DFT results

| Crystal | Space group | Case | observed | Theory | Remark | Result |
|---|---|---|---|---|---|---|
| Bi5PSe3Te3 | P3m1 | - | - | rVV10 | - | minimum optical phonon frequency ω_min at the Γ point (imaginary modes negative) 17.47 cm⁻¹ |
| ScInN2 | R-3m | -1.5% [0001] uniaxial strain | - | PET-MAD-S 1.6 (machine-learned potential) | - | strain energy per atom 2.886 meV atom⁻¹; σ (uniaxial, tension positive) -5.246 GPa |
| CaCdO2 | P4/mmm | +2.4% equibiaxial strain in (001) | - | PET-OMAD-S (machine-learned potential) | - | minimum optical phonon frequency ω_min at the Γ point (imaginary modes negative) 124.0 cm⁻¹ |
| PbSrTa2O6 | P4/mmm | +1.5% equibiaxial strain in (110) | - | DFT (r2SCAN) | - | unit-cell parameter a 4.034 Å; cell parameter along the c axis 8.230 Å; ρ_calc 9.337 g cm⁻³; average distance from each atom to its closest neighbor 2.184 Å; minimum first-shell distance around O 2.018 Å; longest O–neighbour distance in the first coordination sphere 2.083 Å |
| Ba2TiMoO6 | P4/mmm | -3.6% [110] uniaxial strain | - | PET-MAD-S 1.6 (machine-learned potential) | - | strain energy per atom 14.83 meV atom⁻¹; σ (uniaxial, tension positive) -10.31 GPa |
| bismuth antimonide (BiSb) | F-43m | - | - | DFT-PBEsol | - | mean atomic volume 43.5 Å³ per atom |
| titanium orthosilicate (TiSiO4) | P-4m2 | P = 5 GPa | - | DFT-PBEsol | - | unit-cell parameter a 3.176 Å; ρ_calc 4.290 g cm⁻³; average distance from each atom to its closest neighbor 1.777 Å; average distance from the Ti site to its 4 nearest neighbors 1.813 Å |
| TiCu | P-6m2 | - | TiCu (P4/mmm): volume = 14.08 Å³/atom (diffraction) | DFT-PBEsol | - | mean atomic volume 13.8 Å³ per atom |
| Nb2AsP | Cm | [001] axis strained by +2%, remaining dimensions unchanged | - | PET-OMat-S (machine-learned potential) | - | strain energy per atom 6.012 meV atom⁻¹; σ (uniaxial, tension positive) 5.475 GPa |
| Al2PAs | R3m | - | - | DFT (r2SCAN) | - | harmonic mean of the directional hole effective masses 0.308 m_e |
| WMo3Te8 | P-6m2 | - | - | rVV10 | - | c33 49.97 GPa; c44 16.52 GPa |
| tetrataenite (NiFe) | - | +2% equibiaxial strain in (110) | unstrained Fe0.5Ni0.5 (alloy, Fm-3m): ordered moment = 2.54 μB (single crystal, for Fe, 300 K, disordered, neutron scattering) | DFT-PBE | - | density of states within about 0.2 eV of the Fermi energy 0.629 states/eV per atom; mean Fermi speed 4.579 10⁵ m/s; spin polarization ratio near the Fermi energy -29.34 %; maximum local spin moment 2.574 Bohr magnetons |
| antimony trichloride (SbCl3) | R-3 | P = 1 GPa | - | PET-OMAD-S+D3(BJ) (machine-learned potential) | - | mean atomic volume 27.0 Å³ per atom |
| PbBeS2 | R-3m | - | - | r²SCAN+rVV10 | - | calculated bandgap energy 0.00 eV |
| Cd4S2SeTe | P3m1 | - | - | Stillinger-Weber (force field) | without LO-TO splitting | highest phonon wavenumber at q = 0 (without LO–TO splitting) 362 cm⁻¹ |
| cubic strontium stannate | - | - | SrSnO3 (Pnma): volume = 13.13 Å³/atom (diffraction) | PET-OMAD-S (machine-learned potential) | - | mean atomic volume 13.4 Å³ per atom |
| WMo7N8 | P3m1 | biaxially strained by -4.5% in the (0001) plane, cell otherwise fixed | - | AM05 | - | calculated bandgap energy 0.00 eV |
| perovskite cesium cadmium fluoride | - | - | density = 5.639 g/cm³ (perovskite (cubic), 298 K, X-ray), a = 4.465 Å (295 K, X-ray diffraction) | DFT (r2SCAN) | - | ρ_calc 5.597 g cm⁻³; average distance from each atom to its closest neighbor 2.424 Å; unit-cell parameter a 4.476 Å; average distance from the Cd site to its 6 nearest neighbors 2.238 Å |
| GaAlN2 | P-6m2 | - | - | HSE06@PBE | - | calculated bandgap energy 3.10 eV |
| Cu2Mn2AsBi | P4mm | - | - | SevenNet-l3i5 (machine-learned potential) | - | minimum optical phonon frequency ω_min at the Γ point (imaginary modes negative) 56.16 cm⁻¹ |
| C54 TiGe2 | Fddd | - | - | PET-OMat-S (machine-learned potential) | - | energy relative to the Immm phase -143.9 meV atom⁻¹ |
| RuPdNiSi6 | P3m1 | - | - | RPBE | - | mean atomic volume 15.2 Å³ per atom |
| Al2Ga2P3As | Pm | +0.8% uniaxial strain along [100] | - | DFT (LDA) | - | harmonic mean of the directional hole effective masses 0.291 m_e; strain energy per atom 0.663 meV atom⁻¹; σ (uniaxial, tension positive) 1.295 GPa |
| HfSnO4 | I4_1md | P = 15 GPa | - | DFT (r2SCAN) | - | mean atomic volume 11.6 Å³ per atom |
| cubic perovskite BaRuO3 | Pm-3m | at 4 GPa | BaRuO3 (3C cubic perovskite, Pm-3m) at ambient pressure: saturation moment per atom = 0.16 μB | DFT-PBEsol | doubtful | net spin moment 0.21 Bohr magnetons per atom |
| TiNbC2 | R-3m | - | - | MACE-MPA-0 (machine-learned potential) | - | mean atomic volume 10.8 Å³ per atom |
| ilmenite-type sodium bismuthate | - | shear strain of +3.6% between the [11-20] and [1-100] directions | - | DFT-PBEsol | - | strain energy per atom 2.246 meV atom⁻¹; shearing stress 1.369 GPa |
| HfZrTiSe6 | - | free-standing 2D crystal, biaxial strain ε_∥ = +0.75% | - | CHGNet 0.3.0 (machine-learned potential) | - | strain energy per atom 0.523 meV atom⁻¹; avg. in-plane σ_2D (tension > 0) 0.273 N/m |
| AlB2N3 | Cm | P = 6 GPa | - | rev-vdW-DF2 | - | mean atomic volume 8.7 Å³ per atom |
| Ti2NbTa2C5 | C2/m | +0.75% equibiaxial strain in (100) | - | DFT-PBE | - | density of states within about 0.2 eV of the Fermi energy 0.337 states/eV per atom; strain energy per atom 2.042 meV atom⁻¹; mean biaxial stress (tension positive) 4.510 GPa |
| VNbC2 | P-6m2 | - | - | MACE-MPA-0 (machine-learned potential) | without LO-TO splitting | highest phonon wavenumber at q = 0 (without LO–TO splitting) 565 cm⁻¹ |
| LaYN2 | P4/mmm | - | - | PET-OMat-S (machine-learned potential) | - | mean atomic volume 16.8 Å³ per atom |